First-principles data

- SnGe2Si3N8 [Pm], at 10 GPa: DFT (PBEsol) CBM effective mass 0.41 mₑ
- CsCl-type ScAl: DFT-LDA V/N 18.0 Å^3/atom
- GeSn2N4 [P2_1/m], uniaxially strained by +2% along [001], zero transverse strain: DFT (PBEsol) CBM effective mass 0.11 mₑ
- ordered Hg0.5Zn0.5S [P3m1]: DFT (PBE) CBM effective mass 0.06 mₑ
- In3Te2S [P-3m1]: DFT-LDA computed bandgap 0.00 eV
- ScPb2NbO6 [Pmm2], +0.8% uniaxial strain along [010]: DFT (PBEsol) energy relative to the unstrained structure 0.429 meV/atom, σ (uniaxial, tension positive) 1.362 GPa
- GeC5Si2 [Cm]: r2SCAN meta-GGA calculated density 4.128 g/cm³, mean nearest-neighbor separation 1.745 Å, length of lattice vector a 9.864 Å, length of lattice vector b 2.990 Å, c-axis length 5.222 Å, conventional unit cell angle β 99.39 degrees
- rock-salt TaC [Fm-3m]: rVV10 single-crystal elastic constant C44 166.4 GPa, Poisson's ratio (Voigt–Reuss–Hill average) 0.230, vL (polycrystal) 6.474 km s⁻¹, shear sound speed (polycrystalline) 3.835 km s⁻¹, Debye temperature (elastic) 560.6 K [measured: C44 = 153 GPa (B1, single crystal, ultrasonics), Poisson's ratio = 0.24 (face centered cubic), Debye temperature = 573 K (from elastic constants, per gram-atom basis, average or preferred value)]
- wurtzite InP, uniaxially strained by +4.5% along [0001], zero transverse strain: r2SCAN meta-GGA CBM effective mass 0.06 mₑ [measured: InP (P63mc): electron mass = 0.078 m_e (nanostructure, along c, magneto-photoluminescence up to 29 T)]
- ZnSnO2 [P4mm], 2 GPa: rev-vdW-DF2 V/N 15.9 Å^3/atom
- cubic BaSnO3 [Pm-3m]: DFT (PBE) V/N 14.6 Å^3/atom [measured: volume = 13.87 Å³/atom (diffraction)]
- YSc2In2N5 [Immm]: MACE-MPA-0+D3(BJ) (machine-learned potential) (remark: without LO-TO splitting) ω_max(Γ) 582 cm^-1
- CuGaSSe [Cc], at 2 GPa: DFT (PBE) mh* (harmonic average over directions) 0.268 mₑ
- ordered Zr0.5Ti0.5As [P-6m2], P-6m2-ordered, unlike-pair fraction 9%: PET-OMat-S (machine-learned potential) V/N 19.0 Å^3/atom
- BaFe2TiO6 [P4/mmm]: PET-OMat-S (machine-learned potential) V/N 11.9 Å^3/atom
- Hg4ZnTe5 [R3m]: Stillinger-Weber (force field) V/N 32.5 Å^3/atom